Computed values

In6Se7 [P21/m], -0.8% uniaxial strain along [010] by r2SCAN -> average volume per atom 26.3 Å³/atom; vs measured: unstrained In6Se7 (P21): volume 25.55 Å³/atom (diffraction)
TiTaSiGe [Pmmm], -1% biaxial strain in the (010) plane by MACE-MPA-0 (machine-learned potential) -> average volume per atom 15.8 Å³/atom
YIn4N5 [I4/m] by LDA -> average volume per atom 12.7 Å³/atom
Hg2Be3S4Se [R3m] by WC -> average volume per atom 18.8 Å³/atom
Ga2Al2SbAs3 [Amm2], +0.75% uniaxial strain along [010] by BLYP+D3(BJ) -> average volume per atom 24.6 Å³/atom
Zr3Ag3In2 [Pmm2] by PET-OMat-S (machine-learned potential) (remark: doubtful: it relaxed to a cell whose proportions differ from the given one's by over 8%) -> average volume per atom 21.1 Å³/atom
CdZn2S2Se [Imm2] by PBEsol -> average volume per atom 21.9 Å³/atom
NiSi2 [Fm-3m], -3% uniaxial strain along [001] by PBE -> average volume per atom 13.5 Å³/atom; vs measured: unstrained NiSi2 (Fm-3m): volume 13.17 Å³/atom (diffraction)
Ta2Fe2O6F [Imma] by PBE+U -> average volume per atom 11.9 Å³/atom
Cu2MgSiO4 [P-3m1], at 3 GPa by rigid-ion Morse (force field) -> average volume per atom 10.7 Å³/atom
AgCu2Sb2 [P-3m1], at 2 GPa by PET-OMAD-S (machine-learned potential) -> average volume per atom 18.5 Å³/atom
osbornite (TiN) by LDA -> average volume per atom 9.1 Å³/atom; vs measured: volume 9.51 Å³/atom (diffraction)
Na2AgBi3S6 [C2/m], -0.5% biaxial strain in the (001) plane by PBE -> average volume per atom 23.7 Å³/atom
DyFeCo4 [P-6m2], +1% biaxial strain in the (0001) plane by PBEsol -> average volume per atom 13.3 Å³/atom
In2Ga2As3Bi [P3m1] by GFN1-xTB (tight binding) -> average volume per atom 28.4 Å³/atom
TiSiC2 [P3m1], +2% biaxial strain in the (0001) plane by PBEsol -> average volume per atom 11.9 Å³/atom
Ni2InSb [Fm-3m], at 8 GPa by PBE -> average volume per atom 15.5 Å³/atom
Ag2Cu2In3Sn [Pmm2] by r2SCAN -> average volume per atom 19.5 Å³/atom
AlB2-type YB2 [P6/mmm] by LDA -> average volume per atom 11.5 Å³/atom; vs measured: volume 11.98 Å³/atom (diffraction)
zinc-blende GaAs by r2SCAN -> average volume per atom 22.9 Å³/atom; vs measured: volume 22.59 Å³/atom (diffraction)
LiInSe2 [I4/mcm] by LDA -> average volume per atom 21.9 Å³/atom
Ca3Zn2CdS3Se3 [P31m] by PET-OMAD-S (machine-learned potential) -> average volume per atom 27.2 Å³/atom
InBN2 [R3m], at 1 GPa by PBEsol -> average volume per atom 10.4 Å³/atom
Ta2Nb2CN3 [I4/mmm], at 7.5 GPa by PBEsol -> average volume per atom 10.4 Å³/atom